Computed values

Formula	Symmetry	System	Theory	Remark	Result	measured
SiSb4S7	P-3m1	-	vdW-DF3-opt2	doubtful: the gap is so narrow that the bands may be inverted	orientationally averaged effective hole mass (harmonic average) 0.302 m₀	-
Li2TaBiO6	R3	-	DFT-r2SCAN	-	average electron effective mass 0.71 m₀	-
SnCdSSe	Pmmn, orthorhombic	-	DFT-HSE06	doubtful: it includes the strain energy of another functional's geometry	ΔEf -0.46 eV per atom	-
Ta2Ni2Au intermetallic	P4/mbm, tetragonal	-	DFT-r2SCAN	doubtful: it includes the strain energy of another functional's geometry	ΔEf -0.19 eV per atom	-
C2BiO3	C2/m, monoclinic	-	rev-vdW-DF2	doubtful	average electron effective mass 1.93 m₀	-
Zr4C2AsO	R-3m, rhombohedral	-	DFT-PBEsol	-	ΔEf -1.44 eV per atom	-
orthorhombic cesium lead tribromide	Pnma, orthorhombic	+1% uniaxial strain along [001]	MACE-MPA-0 (machine-learned potential)	-	volume per atom 41.0 Å3/atom	unstrained CsPbBr3 (Pnma): volume 39.66 Å³/atom (293 K, diffraction)
Ba2Ag4InPb3	P-4m2	-	DFT-PBEsol	without LO-TO splitting	highest-frequency Γ mode without LO–TO splitting 140 cm-1	-
niobium cobalt nickel silicide (Nb3Co2NiSi3)	P3m1, trigonal	+2% uniaxial strain along [0001], other dimensions held	DFT-r2SCAN	-	reflectivity R(λ = 589 nm) 50.38 %; refractive index n (λ = 589 nm) 4.949; extinction coefficient at 589 nm 2.123; refractive index n (λ = 193 nm) 1.498; extinction coefficient at 193 nm 2.564	-
strontium iron bismuth oxide (SrFeBi2O6)	R3, rhombohedral	-	DFT-r2SCAN	-	calculated energy band gap 0.00 eV	-
Sn4SiGe3	R3m	+0.75% uniaxial strain along [0001]	MACE-MPA-0 (machine-learned potential)	-	E(ε) − E(0) 0.321 meV/atom; σ_uniaxial (tensile > 0) 0.479 GPa	-
Ta7Mo intermetallic	I4/mmm, tetragonal	-	DFT-PBEsol	-	min. optical phonon freq. at Γ (imag. as negative) 102.3 cm-1	-